DFT results

Formula & Symmetry & Case & Theory & Remark & Result & experimental value \\
\hline
rhombohedral Sc$_{3}$Ga$_{2}$N$_{5}$ & R$\bar{3}$m & - & DFT-LDA & - & static relative permittivity 44.5 & - \\
Ta2WMoC4 & Amm2 & neutral C vacancy (next to 2 Mo, 3 Ta and 1 W), 24-atom cell, from the pure elements & GGA-PBE & doubtful: it includes the strain energy of another functional's geometry & energy of formation 1.34 eV & - \\
monoclinic CoNi$_{4}$Cu & Cm & - & MACE-MPA-0 (machine-learned potential) & - & transverse wave speed c$_{T}$ in a polycrystalline solid 3.035 km/s; θ$_{D}$ from elastic constants 453.3 K & - \\
orthorhombic Ge$_{2}$SSe & Pmc2$_{1}$ & - & rev-vdW-DF2 & - & hole eff. mass (directional harmonic avg.) 0.436 m_0 & - \\
hexagonal CrSn$_{2}$ & P6$_{4}$22 & - & SevenNet-0 (machine-learned potential) & - & average volume per atom 22.1 Å3/atom & CrSn2 (Fddd): volume = 19.60 Å³/atom (diffraction) \\
trigonal CdZn$_{5}$S$_{6}$ & P3m1 & neutral Zn vacancy (site 3 of 5), 48-atom cell & GGA-PBEsol & - & average displacement of first-nearest-neighbor atoms away from the defect site -0.056 Å; maximum atomic displacement in the host lattice 0.155 Å & - \\
rock-salt SnSb & Fm-3m & As substituting for Sn, 1 in 16 & GGA-PBEsol & - & density of states within about 0.4 eV of the Fermi energy 0.471 states/eV per atom & - \\
orthorhombic K$_{2}$PdAs$_{2}$ & Cmcm & - & PET-MAD-S 1.6 (machine-learned potential) & - & enthalpy of formation -0.63 eV per atom & - \\
SnGeS2 & Cm & (010) surface, 5.9 Å film & GGA-PBE & - & average nearest-neighbor distance ⟨d$_{NN}$⟩ 2.440 Å; film thickness t from the outermost nuclear positions 3.886 Å; smallest interatomic separation 2.197 Å & - \\
orthorhombic WMo(100) surface & Cmmm & 4.8 Å film & rev-vdW-DF2 & - & density of states within about 0.2 eV of the Fermi energy 1.977 states/eV per atom & - \\
orthorhombic SrSbBr(100) surface & Fdd2 & 3.7 Å film & GGA-PBE & doubtful: it includes the strain energy of another functional's geometry & surface energy σ -0.20 J/m2 & - \\
orthorhombic HAlO$_{2}$ & Cmc2$_{1}$ & neutral H vacancy, 32-atom cell & rev-vdW-DF2 & - & calculated largest energy gap near the Fermi level 5.125 eV; calculated highest occupied to lowest unoccupied eigenvalue gap 0.000 eV & - \\